Simulation summary

| Formula | Space group | Theory | Remark | Result | measured |
|---|---|---|---|---|---|
| NiIn2 | I4/mcm, #140 | r2SCAN meta-GGA | - | crystal density 8.62 g cm⁻³; energy relative to competing phases 55 meV/atom; E_coh per atom 3.29 eV/atom; N(E_F) 0.45 per eV per atom | - |
| TlF | P-42_1m, #113 | r2SCAN+rVV10 | - | mean atomic volume 20 Å³ per atom | TlF (Pma2): volume 21.63 Å³/atom (diffraction) |
| α-Bi2Ti4O11 | - | HSE06 hybrid DFT | without LO-TO splitting | highest Γ-point phonon frequency 908 cm^-1 | - |
| HgICl | I2_12_12_1, #24 | HSE06+D3 | - | crystal density 5.88 g cm⁻³; energy relative to competing phases 41 meV/atom | - |
| Ti3W2Zn | P-3m1, #164 | r2SCAN meta-GGA | - | mean atomic volume 16 Å³ per atom | - |
| ZrBeGa | P-6m2, #187 | DFT (PBEsol) | - | ρ(300 K) for 8 nm × 8 nm wire 26.0 μΩ·cm | - |
| Sb2O3 | Pccn, #56 | HSE06+D3 | - | mean atomic volume 16 Å³ per atom | volume 16.56 Å³/atom (diffraction) |
| RaBeCl4 | C2/m, #12 | r2SCAN+rVV10 | - | crystal density 3.83 g cm⁻³; E_coh per atom 4.15 eV/atom | - |